When the (1 1 0) face of lanthanum gadolinium oxide (LaGdO₃) (Pnma, No. 62) is calculated with r2SCAN, the surface energy σ is 1.17 J/m^2. When ordered InSb₀.₂₅P₀.₇₅ (P-43m, No. 215) is calculated with r2SCAN+rVV10, the E_f is -0.27 eV per atom. When ordered Fe₂Ge₀.₅Si₀.₅ (P4/nmm, No. 129) is calculated with r2SCAN, the mean atomic volume is 11.8 A^3/atom. When the (110) surface of Cu4Be (I4/m) is calculated with BEEF-vdW, on RPBE's structures, the BEEF-vdW-computed energy of adsorption for OH is -0.22 eV, the E_ads(Cl) from BEEF-vdW is -1.25 eV and the BEEF-vdW adsorption energy of Cl relative to that of OH is -1.04 eV. When KZr₁₀O₂N₉ (P-3m1, No. 164) (spin polarization neglected) is calculated with r2SCAN, the mean atomic volume is 12.6 A^3/atom. We ran HSE06 on Mn11ScGe11O33(BO3) (P1) (remark: the magnetic order is undecided) and found that its largest atom-resolved magnetic moment is 4.24 μ_B, its volume magnetization μ0M is 0.08 T and its E(lowest non-FM order) − E(FM) is -20 meV per magnetic atom. When NiAl3Si2O10 (Pca21) is calculated with r2SCAN (remark: the magnetic order is undecided), the net magnetic moment μ is 0.06 μ_B/atom. We ran r2SCAN on Li₃Ca₃Y₃Mg₁₇Zn₃H (R3m, No. 160) (spin polarization neglected) and found that its mass per unit volume is 2.48 g/cm3, its cohesion energy is 2.11 eV per atom and its density of states at the Fermi energy is 0.496 per eV per atom. When Ca₂Ni₃Rh₃Ga₄ (P6/mmm, No. 191) is calculated with a learned potential, on a structure that the potential relaxed and DFT didn't, the MLIP-relaxed volume (no DFT relaxation) is 16.15 A^3/atom, the energy of formation ΔEf from a machine-learned interatomic potential at the geometry optimized with that potential rather than DFT is -0.550 eV per atom and the ΔE_MLIP vs. competing phases (MLIP-relaxed, not DFT-relaxed) is 34 meV per atom. We ran r2SCAN on LiIr (P-6m2, No. 187) and found that its mean atomic volume is 13.2 A^3/atom. As measured, it has a volume of 13.36 Å³/atom (diffraction). When RbSc₇Ta₂B₁₆O₂ (R-3m, No. 166) is calculated with r2SCAN+rVV10, the E_f is -1.19 eV per atom. We ran r2SCAN on the Ba₂Y₂Ni₄Ir₃ (0 0 1) surface (C2/m, No. 12) (spin polarization neglected) and found that its electron work function is 2.08 eV.